formula, symmetry, case, functional, remark, result, expt.
Pd5PtGe2Si, "Pm, monoclinic", "+2% [100] uniaxial strain, lateral dimensions fixed", DFT (PBE), -, density of electronic states g(E) within roughly 0.2 eV on either side of the Fermi level 0.229 states/eV per atom; E(ε) − E(0) 3.590 meV per atom; uniaxial normal stress (compression negative) 3.720 GPa, -
ordered Ba0.75Sr0.25Si2, "R32, rhombohedral", +1.6% biaxial (11-20) strain at constant perpendicular cell length, PW91, -, calculated energy gap 0.00 eV, -
Nb2FeAlBa4O12, "Amm2, orthorhombic", +1.5% axial strain in the [010] direction, DFT (r2SCAN), -, calculated energy gap 0.98 eV, -
CdCa3F8, "Cmmm, orthorhombic", -2% axial strain in the [001] direction, DFT (PBE), -, cell volume per atom 13.9 Å^3/atom, -
ilmenite-type cadmium metastannate, -, -1.5% equibiaxial strain in (0001), HSE06@PBE, -, calculated energy gap 2.82 eV, "unstrained CdSnO3 (ilmenite, R-3): band gap = 3.07 eV"
ordered Sn0.2Si0.3Ge0.5, "R3m, rhombohedral", -, HSEsol, -, calculated energy gap 0.20 eV, -
sodium thioantimonate(III), "R3c, rhombohedral", -, GLLB-SC, doubtful, electron effective mass 1.27 m_0, -
Ga4InYN6, "Cm, monoclinic", +3.6% equibiaxial strain in (010), DFT (PBE), -, unit-cell edge length a 6.073 angstrom; b-axis lattice constant 9.920 angstrom; unit-cell edge length c 5.547 angstrom; ρ 5.632 g cm⁻³; average nearest-neighbour interatomic distance 2.034 angstrom; distance from yttrium to the closest atom in its first coordination shell 2.273 angstrom, -
sodium bismuth sulfide, "R-3m, rhombohedral", P = 1.5 GPa, GW (G0W0@PBE), -, calculated energy gap 2.15 eV, "NaBiS2 (alloy, Fm-3m): band gap = 1.4 eV (nanostructure, optical absorption)"
WMoO6, Pm, -1.2% uniaxial strain along [010], rVV10, -, calculated lowest direct band-gap energy E_dir 2.492 eV, -
MoAl, "Cmmm, orthorhombic", -, DFT (r2SCAN), -, formation energy per atom -0.16 eV per atom, -
MgZnO2, Pmm2, -, GW (G0W0@PBE), -, calculated energy gap 3.95 eV, "MgZnO2 (alloy, P63mc): band gap = 4.5 eV (film)"